First-principles data

- intermetallic Pt$_{6}$SnPb$_{5}$ (R32, No. 155): r²SCAN lattice constant a 7.430 Å, lattice constant c 16.54 Å, density 14.65 g/cm³, mean distance to the nearest neighbour 2.771 Å, shortest distance from Pb to its first shell of neighbours 2.785 Å, longest distance from Pb to its first shell of neighbours 2.913 Å
- Sc2InAlN4 (R-3m): optB86b-vdW hole mass (harmonic mean over directions) 0.639 m_e
- ordered Mg$_{0.6}$Zn$_{0.4}$S (R3m, No. 160): PBEsol formation energy -1.2 eV per atom
- intermetallic TiRuAl$_{6}$ (P4/mmm, No. 123): PBEsol formation energy -0.4 eV per atom
- NaAcPb2Se4 (I4/mmm): HSE06 calculated smallest direct gap 1.328 eV
- cesium magnesium copper selenide CsMgCuSe$_{2}$ (Cmme, No. 67): WC (remark: doubtful: it includes the strain energy of another functional's geometry) formation energy -0.9 eV per atom
- Ba3Sc2O7 (I4/mmm): PBEsol density of states within about 0.4 eV of the Fermi level 0.931 states/eV per atom, shear modulus (Hill average) 51.46 GPa, Young's modulus (Hill average) 133.3 GPa, elastic constant C11 204.6 GPa, elastic constant C12 59.51 GPa, elastic constant C13 65.24 GPa
- ordered InAs$_{0.625}$Sb$_{0.375}$ (R3m, No. 160): HISS calculated band gap 0.0 eV
- sodium aluminum sulfide NaAlS$_{2}$ (R-3m, No. 166), on the lattice of AgAlS2: r²SCAN calculated smallest direct gap 2.216 eV
- Au2CuAgIn8 (I4/mmm): r²SCAN density 8.941 g/cm³, mean distance to the nearest neighbour 2.771 Å, lattice constant a 6.494 Å, lattice constant c 13.07 Å, mean distance from Cu to its 8 nearest neighbours 2.747 Å, mean distance from Ag to its 8 nearest neighbours 2.846 Å
- intermetallic Zr$_{2}$TiSn (P4/mmm, No. 123): r²SCAN lattice constant a 4.324 Å, lattice constant c 4.458 Å, density 6.953 g/cm³, mean distance to the nearest neighbour 3.058 Å
- CuAlS2 (P63/mmc), -1.2% uniaxial strain along [11-20]: vdW-DF-C09 volume 18 Å³ per atom [lab value: unstrained CuAlS2 (I-42d): volume 18.57 Å³/atom (diffraction)]
- FrLiMgTeSe (C222$_{1}$, No. 20): DSH calculated smallest direct gap 4.082 eV
- BAl$_{6}$N$_{6}$As (R3m, No. 160): PBEsol lowest optical phonon at the zone centre (negative if imaginary) 33.03 cm⁻¹
- β′-molybdenum trioxide, -1% biaxial strain in the (001) plane: CHGNet 0.3.0 (machine-learned potential) (remark: doubtful) energy relative to the unstrained cell 1.125 meV/atom, mean in-plane stress, positive in tension -0.829 GPa
- lead silicide Pb$_{3}$Si$_{5}$ (R3m, No. 160): MACE-MPA-0 (machine-learned potential) lowest optical phonon at the zone centre (negative if imaginary) 33.81 cm⁻¹